[r2SCAN] hexagonal Pd2 Pt1 Sn3 Y3 (space group No. 189), (10-10) surface plane, 12.9 Å film: N(E) within ~0.2 eV of E_F = 0.526 states/eV per atom
[OFR2] SrZnSb2 (space group P4/nmm) (remark: doubtful): N(E) within ~0.4 eV of E_F = 0.162 states/eV per atom
[r2SCAN+SOC] tetragonal Ge1 In2 S1 Te2 (space group No. 107) (remark: doubtful: it includes the strain energy of another functional's geometry): E_f = -0.3 eV/atom
[PBEsol+SOC] aluminium, (0001) surface slab, about 14 Å thick, with Ti for the outermost Al: net magnetic moment μ = 0.3 μB per atom
[rev-vdW-DF2] ZrSe2 (space group P63mc), sheet, 3 layers (remark: doubtful): ionisation energy = 5.8 eV [expt.: ZrSe2 (P-3m1): ionisation energy = 6.12 eV (single crystal, (001) face, photoemission)]
[r2SCAN] nickel disulphide, platinum substituting for nickel in a sheet, 1 in 8: unit-cell parameter a = 5.211 Å, lattice parameter b = 5.327 Å, thickness between the outermost atoms = 1.378 Å, doped-site bond distance d_avg, averaged over the 4 nearest neighbours = 2.289 Å, relative change in area per atom = 1.225 %
[r2SCAN] TiVCoAl, (110) film, about 8 Å thick, with Ga for the outermost Al (remark: doubtful): N(E) within ~0.2 eV of E_F = 0.319 states/eV per atom, electron spin polarization in an energy window around E_F = 66.96 %, largest on-site spin moment = 2.291 μ_B
[r2SCAN] Ca1 Co2 P2, (100) surface slab, about 8 Å thick (on the ordered crystal's own axes), with Sr for the outermost Ca: calculated energy band gap = 0.0 eV